DFT results

CoNi2Pt in R-3m by EAM (force field) -> single-crystal elastic constant C44 54.86 GPa, ν_VRH 0.353, polycrystalline P-wave velocity 4.492 km s⁻¹, S-wave velocity of the polycrystalline material 2.141 km s⁻¹, θD from the mean sound velocity 314.2 K
O5SbTa in I4mm, at 2.5 GPa by HSE06@PBE -> calculated band gap Eg 3.7 eV
Cl2Cu2P2Sn in Fmm2 by LDA -> density of states within about 0.2 eV of the Fermi energy 0.330 states/eV per atom
AsGa4N3 in Cm by revPBE (remark: doubtful: it includes the strain energy of another functional's geometry) -> heat of formation 0.0 eV per atom
BaCCo2N in Fmmm by PBEsol -> first-shell Ba bond distance (max.) 3.278 Å
Al12Ti in Im-3 by SevenNet-0 (machine-learned potential) -> G_Hill 21.42 GPa, E_Hill 58.84 GPa, single-crystal elastic constant C11 102.4 GPa, single-crystal elastic constant C12 64.89 GPa, single-crystal elastic constant C44 23.41 GPa, ν_VRH 0.373
Li2MgMnPd4 in R-3m by PBEsol -> density of states within about 0.2 eV of the Fermi energy 0.250 states/eV per atom, spin polarization P close to the Fermi level -4.02 %, maximum site-projected spin moment 3.827 Bohr magnetons
anatase-type zirconium oxide by WC (remark: doubtful: it includes the strain energy of another functional's geometry) -> ΔE vs. fluorite phase 7.54 meV/atom
Al5V in R-3c, -1% biaxial strain in the (0001) plane by PET-MAD-S 1.6 (machine-learned potential) -> average volume per atom 15 Å^3/atom
BiCd2 in P6_3/mmc by PBEsol -> density of states within about 0.2 eV of the Fermi energy 0.467 states/eV per atom
Fe2Si (diiron silicide) in P6_3/mmc, on the lattice of Fe2Ge by BLYP -> magnetic moment 1.1 Bohr magnetons per atom
Br5Na2Rb3 in I4/mmm by PBE -> lowest zone-centre optic mode frequency (negative when imaginary) -50.91 cm⁻¹, ε∞ (isotropic average) 2.579
SnSiO4 in P21/c, -1% uniaxial strain along [100] by PBEsol -> average volume per atom 10 Å^3/atom
CdHgS3Zn in P3m1 by Stillinger-Weber (force field) (remark: without LO-TO splitting) -> highest phonon wavenumber at q = 0 (without LO–TO splitting) 444 cm⁻¹
YHg in Pm-3m, +1% biaxial strain in the (001) plane by vdW-DF-cx -> density of states within about 0.2 eV of the Fermi energy 1.163 states/eV per atom, average vF 3.096 10⁵ m/s, E_strained − E_unstrained 1.301 meV/atom, average in-plane stress (tensile positive) 0.810 GPa
B20 manganese silicide, +3% biaxial strain in the (111) plane by PBE -> average volume per atom 12 Å^3/atom; vs measured: unstrained MnSi (P213): volume 11.82 Å³/atom (diffraction)
Pd (palladium) in Fm-3m, +2% biaxial strain in the (001) plane by revPBE+SOC -> density of states within about 0.2 eV of the Fermi energy 2.023 states/eV per atom, average vF 2.940 10⁵ m/s
Co3NPb in Pm-3m by revPBE (remark: doubtful) -> heat of formation 0.3 eV per atom
B1 potassium fluoride, +3.6% biaxial strain in the (111) plane, other dimensions held by PBE (remark: without LO-TO splitting) -> highest phonon wavenumber at q = 0 (without LO–TO splitting) 137 cm⁻¹; vs measured: unstrained KF (Fm-3m): highest zone-centre phonon 185.8 cm⁻¹
CoPt in Pm-3m by LDA -> magnetic moment 1.0 Bohr magnetons per atom; vs measured: CoPt (tetragonal, P4/mmm): saturation moment per atom 1.18 μB
CdS3Se3Sn3Zn2 in P31m by PET-OMAD-S (machine-learned potential) -> average volume per atom 28 Å^3/atom
sellaite (magnesium difluoride), -0.8% biaxial strain in the (001) plane by PBE+D3 -> calculated minimum direct band gap 6.931 eV; vs measured: unstrained MgF2 (P42/mnm): band gap 12.4 eV (reflectance)
Ru2CoCuAl2 in P4/mmm by SevenNet-0 (machine-learned potential) -> heat of formation -0.3 eV per atom
Na2O2Pt in Immm, +1.5% uniaxial strain along [001], other dimensions held by PBE (remark: without LO-TO splitting) -> highest phonon wavenumber at q = 0 (without LO–TO splitting) 522 cm⁻¹